DFT results

[DFT-LDA] HgCdSnSe2S2 (C2), on the lattice of HgZnSnSe2S2: calculated lowest direct band-gap energy E_dir = 0.485 eV
[PET-OMat-S (machine-learned potential)] rhombohedral YF3 (R-3c) (remark: doubtful): E − E(Pm-3m) = -0.24 meV/atom
[DFT (PBEsol)] hexagonal HgBeS2 (P63mc): formation energy per atom = -0.49 eV per atom
[PET-OMAD-S (machine-learned potential)] BiNbO4 (P-4m2) (remark: without LO-TO splitting): maximum zone-center phonon frequency (no LO-TO splitting) = 577 cm-1 [observed: BiNbO4 (Pnna): highest zone-centre phonon 894 cm⁻¹ (powder, Raman scattering at room temperature)]
[rev-vdW-DF2] orthorhombic NbW2MoSe8 (Pmm2), -2.4% [001] uniaxial strain (remark: doubtful: the average over energy may be far from the value at the Fermi level itself, and can even change the other way): density of states within about 0.4 eV of the Fermi energy = 0.274 states/eV per atom
[DFT (PBE)] tetragonal LaVO2S (P4/mmm) (remark: not the ground state): density of states within about 0.2 eV of the Fermi energy = 0.553 states/eV per atom, spin polarization P close to the Fermi level = 45.91 %
[PBE+D3] hexagonal CeAuSn (P63mc): density of states within about 0.2 eV of the Fermi energy = 2.390 states/eV per atom, spin polarization P close to the Fermi level = 92.76 %, largest single-site spin moment (m_max) = 0.776 μB
[rigid-ion Morse (force field)] cubic NdFeO3 (Pm-3m), P = 15 GPa (remark: not the ground state): mean atomic volume = 11.1 Å3/atom [observed: NdFeO3 (Pnma) at ambient pressure: volume 11.82 Å³/atom (293 K, diffraction)]
[MACE-MPA-0 (machine-learned potential)] rhombohedral Al2AsSb (R3m): lowest Γ-point phonon frequency excluding acoustic modes (imaginary reported as negative) = 60.50 cm-1
[DFT (PBEsol)] Mn3Ni6InGa2 (P-3m1), +1.2% biaxial strain in the (0001) plane: total magnetic moment per atom = 1.02 μB per atom
[DFT (PBEsol)] body-centered cubic As: B_0 = 96 GPa [observed: As (R-3m): bulk modulus 63.1 GPa (298 K)]
[PW91] GeSiO4 (Cmmm), +2% uniaxial strain along [100], other dimensions held: calculated VBM–CBM gap = 2.86 eV